1. Ta10Si6N in Pmma, no. 51, non-spin-polarized: r2SCAN volume 15.1 A^3/atom
2. Dy3Lu2Se7 in C2/m, no. 12: r2SCAN volume 25.1 A^3/atom
3. Rb3InO3 in P21/c, no. 14: r2SCAN volume 22.2 A^3/atom
4. La8Ga7MoO24 in P-1: HSE06 volume 12.0 A^3/atom
5. (NSF3)15(PSF3) in Cm, no. 8: HSE06+D3 volume 16.1 A^3/atom
6. HfV2Ga4 in I4/mmm: r2SCAN volume 15.3 A^3/atom
7. α-Li3BN2: r2SCAN volume 9.3 A^3/atom [experimental value: volume = 9.45 Å³/atom (diffraction)]
8. O'3-NaNiO2: PBEsol volume 9.8 A^3/atom [experimental value: volume = 9.98 Å³/atom (diffraction)]
9. La4Pt3Te in P63/mmc: r2SCAN volume 29.2 A^3/atom
10. Fe7Ni in Im-3m: r2SCAN volume 11.6 A^3/atom
11. PbGa2O5 in Cmcm: HSE06 volume 12.4 A^3/atom
12. Ca23GaSn4O32 in Cm: r2SCANh volume 14.3 A^3/atom
13. Pb5S2Br6 in C2/m: r2SCAN+rVV10 volume 31.1 A^3/atom
14. ErAlGeO5 in Pbam, no. 55: r2SCAN volume 10.4 A^3/atom
15. Sc4CS2 in R-3m, no. 166: r2SCAN volume 17.6 A^3/atom
16. NdTh2Pd2Si4 in C2/m, no. 12: r2SCAN volume 21.1 A^3/atom
17. CaAg2Te2 in P-3m1, no. 164: r2SCAN+rVV10 volume 27.0 A^3/atom
18. Sr2ZnGa7 in P-4m2: r2SCAN+rVV10 volume 20.3 A^3/atom
19. Ni5Ge3 in P-62m, no. 189: r2SCAN volume 12.3 A^3/atom
20. TaNbS4 in Pm, no. 6: r2SCAN+rVV10 volume 19.7 A^3/atom
21. La3NdHf4O14 in R-3m, no. 166: r2SCAN volume 14.1 A^3/atom
22. MgGa2GeN4 in I-42m, no. 121: HSE06 volume 11.5 A^3/atom
23. W2AlC in P63/mmc: r2SCAN volume 13.1 A^3/atom
24. CdZnSb2 in P212121, no. 19: r2SCAN+rVV10 volume 26.4 A^3/atom